Computed values

According to HSE06@PBE, CdSnO₃ [C2/m] has a calculated smallest direct gap of 2.036 eV. Measurements on CdSnO3 (Pnma) find an optical gap of 3.0 eV (at an unstated temperature).
According to PBEsol, CuInTe₂ [R3̄m] has a density of states within about 0.2 eV of the Fermi level of 0.594 states/eV per atom and a mean Fermi velocity of 6.652 10⁵ m/s.
At the MACE-MPA-0 (machine-learned potential) level, RbKLa₂Te₄ [C2/m] (uniaxial strain ε = +1.5% along [001]) shows a volume of 41.3 Å³/atom.
At the PBE level, PtAgGa₄ [P4/mmm] shows a density of 8.118 g/cm³, a mean distance to the nearest neighbour of 2.643 Å, a lattice constant a of 4.231 Å, a lattice constant c of 6.648 Å and a mean distance from the Ga site to its 10 nearest neighbours of 2.938 Å.
According to HSE06, GeMoN₂F₄ [Amm2] has a calculated smallest direct gap of 3.994 eV.
According to LDA, IrPt [R3̄m] has a density of states within about 0.2 eV of the Fermi level of 1.344 states/eV per atom and a mean Fermi velocity of 4.789 10⁵ m/s.
At the LAK level, Ba2BiTaO6 [P4/mmm] (at 12 GPa) shows a density of states within about 0.2 eV of the Fermi level of 0.092 states/eV per atom.
At the PBEsol level, CaLa2Se4 [I-42d] shows a lowest optical phonon at the zone centre (negative if imaginary) of 81.79 cm⁻¹, a mean electronic relative permittivity of 9.133 and a long-wavelength refractive index (mean over directions) of 3.022.
According to PBEsol, GaSc₄N₅ [R3̄m] has an energy of formation of -1.69 eV/atom.
According to revPBE, α′-CoFe has a net moment of 2.29 μB/atom. Experiment gives it a saturation moment per atom of 2.42 μB (magnetization).
At the MEAM (force field) level, FeCoNi [P3m1] ((0001) in-plane biaxial strain of +1.5%, no out-of-plane cell relaxation) shows an energy relative to the unstrained cell of 6.897 meV/atom and a mean in-plane stress, positive in tension of 6.250 GPa.
According to RPBE, ZrTiN₂ [P4/mmm] has an energy of formation of -1.74 eV/atom.
At the PBE level, Cs2SnPbI6 [P4/m] shows a hole mass (harmonic mean over directions) of 0.154 m_e.
At the Stillinger-Weber (force field) level, CdZnTe₂ [R3m] shows a bulk modulus of 48 GPa.
At the PBEsol level, PbSi₄Ge₅ [I4̄m2] shows an energy of formation of 0.12 eV/atom.
According to PBEsol, K₂CuSbCl₆ [Fm3̄m] (remark: without LO-TO splitting) has a top optical phonon of 286 cm-1.